[SevenNet-l3i5 (machine-learned potential)] hafnium zirconate (Cmmm, orthorhombic), (001) plane strained biaxially by +1.5%: V/N = 13.3 Å³ per atom
[GGA-PBE] Ta2ZnSn (Pmmm), +0.8% biaxial strain in the (001) plane: V/N = 18.4 Å³ per atom
[MACE-MPA-0+D3(BJ) (machine-learned potential)] SnSi2C3 (I-4m2, tetragonal), (001) plane strained biaxially by -2.4%: V/N = 11.7 Å³ per atom
[GFN1-xTB (tight binding)] tetragonal platinous sulfide, (001) plane strained biaxially by -2% (remark: doubtful: it relaxed to a cell whose proportions differ from the given one's by over 8%): V/N = 18.3 Å³ per atom; vs experiment: unstrained PtS (P42/mmc): volume 18.36 Å³/atom (diffraction)
[r²SCAN+D3(BJ)] BiGaSe2Te (P3m1, trigonal), P = 0.5 GPa: V/N = 26.7 Å³ per atom
[GGA-PBEsol] ZrTi2N3 (P-3m1, trigonal), (10-10) plane strained biaxially by -1.5%: V/N = 9.9 Å³ per atom
[r²SCAN] elemental lead (Fm-3m, cubic): V/N = 30.9 Å³ per atom; vs experiment: volume 30.33 Å³/atom (diffraction)
[GGA-PBE] tetragonal hafnium dioxide: V/N = 11.4 Å³ per atom; vs experiment: HfO2 (P21/c): volume 11.53 Å³/atom (diffraction)
[WC] SnS2 (I-42d), +2.4% biaxial strain in the (001) plane: V/N = 28.1 Å³ per atom
[r²SCAN] Zr3Sn3N8 (R3): V/N = 15.5 Å³ per atom
[GFN1-xTB (tight binding)] Rh (Fm-3m), at 10 GPa: V/N = 13.6 Å³ per atom; vs experiment: Rh (Fm-3m) at ambient pressure: volume 13.75 Å³/atom (diffraction)
[SevenNet-0 (machine-learned potential)] MnRuAs (P-62m), at 1.5 GPa: V/N = 14.7 Å³ per atom; vs experiment: MnRuAs (P-62m) at ambient pressure: volume 14.76 Å³/atom (diffraction)
[PET-OMAD-S (machine-learned potential)] NbW2Mo (Pm, monoclinic): V/N = 16.0 Å³ per atom
[GGA-PBE] Sc3TaO7 (C222_1, orthorhombic), (001) plane strained biaxially by +1%: V/N = 12.1 Å³ per atom
[MEAM (force field)] Fe4Ni (I4/mmm): V/N = 11.7 Å³ per atom
[PBE+D3(BJ)] WMoS3Se (P3m1): V/N = 17.9 Å³ per atom